| crystal | space group | system | theory | remark | result | measured |
|---|---|---|---|---|---|---|
| orthorhombic Co3Fe3Mn2 | Pmm2, #25 | - | PBEsol | doubtful | lattice constant a 2.443 angstrom; lattice parameter b 7.818 angstrom; cell parameter along the c axis 4.244 angstrom; calculated density 9.306 g/cc; mean nearest-neighbour distance 2.397 angstrom | - |
| trigonal AlIn2P3 | P3m1, #156 | - | GFN1-xTB (tight binding) | - | average volume per atom 24.6 Å3/atom | - |
| hexagonal VLiNCl | P-6m2, #187 | - | PBEsol | - | magnetization M 0.09 μB per atom | - |
| tetragonal RuNb | - | - | PBEsol | - | average volume per atom 15.6 Å3/atom | volume 15.21 Å³/atom (diffraction) |
| orthorhombic ordered Cd0.25Zn0.75S | Amm2, #38 | - | r2SCAN | - | average electron effective mass 0.18 mₑ | - |
| hexagonal GaAu2Gd2P | P-6m2, #187 | at a pressure of 4 GPa | PBEsol | - | average volume per atom 19.7 Å3/atom | - |
| CsPbSnBr5 | Fmmm | - | PBE | - | lattice constant a 12.13 angstrom; lattice parameter b 12.16 angstrom; cell parameter along the c axis 16.16 angstrom; calculated density 4.780 g/cc; mean nearest-neighbour distance 3.005 angstrom | - |
| fcc iron | Fm-3m, #225 | - | r2SCAN | not the ground state | average DOS within approximately ±0.2 eV of the Fermi level 0.812 states/eV per atom; average vF 4.357 10⁵ m/s; spin polarisation in the vicinity of the Fermi level -68.31 %; highest spin moment of any atom 2.865 μ_B | ordered moment 0.7 μB (γ, for Fe, neutron diffraction) |
| Ti3SnC4 | P-43m | - | HSE06 | - | calculated band gap Eg 2.27 eV | - |
| trigonal TaHf3Se7Te | P3m1, #156 | +3% [0001] uniaxial strain, lateral dimensions fixed | PBE | - | calculated band gap Eg 0.00 eV | - |
| monoclinic ordered Cd0.5Mg0.5Cl2 | C2/m, #12 | - | HSE06@PBE | - | calculated band gap Eg 5.24 eV | - |
| monoclinic ordered Ba0.5Ca0.5Si2 | P2/m, #10 | - | WC | - | calculated band gap Eg 0.00 eV | - |
| orthorhombic Nb3Ta2C2N3 | Amm2, #38 | under biaxial strain of +2% in the (001) plane | LDA | - | average volume per atom 11.0 Å3/atom | - |
| Ba2BiTaO6 | Pmm2 | +4.5% biaxial strain in the (100) plane | PBE | - | lattice constant a 4.007 angstrom; lattice parameter b 8.403 angstrom; cell parameter along the c axis 5.824 angstrom; calculated density 6.440 g/cc; mean nearest-neighbour distance 2.144 angstrom; minimum first-shell distance around Bi 2.199 angstrom | - |
| tetragonal PbSrBa2O | P4/mmm, #123 | under biaxial strain of +3.6% in the (001) plane | PET-MAD-S 1.6 (machine-learned potential) | - | average volume per atom 32.7 Å3/atom | - |
| monoclinic MoW2Zr | P2/m, #10 | - | PET-OMat-S (machine-learned potential) | - | B0 212 GPa | - |
| CsRb5Au2Ge8 | Pmm2 | - | PBE0@PBE | doubtful: the step to a band edge, which was taken from another method's bands, may not hold here | calculated smallest direct gap 2.106 eV | - |
| delta-WN | P-6m2 | +1% biaxial strain in the (0001) plane | PBE | doubtful: the k-mesh, or the interpolation on it, may be too coarse | average DOS within approximately ±0.2 eV of the Fermi level 0.517 states/eV per atom | - |
| rhombohedral ZnPbTe2 | R-3m, #166 | - | PBEsol | - | E_form -0.22 eV/atom | - |
| ZnGeN2 | R-3m | - | PBE+D3(BJ) | - | average electron effective mass 0.40 mₑ | - |
| trigonal ordered In1.5Al1.5N2As | P3m1, #156 | - | PBEsol | - | average DOS within approximately ±0.4 eV of the Fermi level 0.072 states/eV per atom | - |
| Na4Cl3Br | I4/mmm | -0.75% biaxial strain in the (100) plane | PBE | - | lowest zone-center optical phonon frequency (negative if imaginary) 70.27 cm-1; average ε∞ 2.580; isotropically averaged refractive index n(λ → ∞) 1.606 | - |
| orthorhombic NbTi2N3 | Pmmn, #59 | - | r2SCAN | - | average DOS within approximately ±0.4 eV of the Fermi level 0.427 states/eV per atom; ΔE relative to the Pmmm configuration -5.934 meV/atom | - |
| W3S5Se | - | isolated sheet, +2.25% uniaxial strain along the shortest lattice vector | r2SCAN | - | calculated smallest direct gap 1.760 eV | - |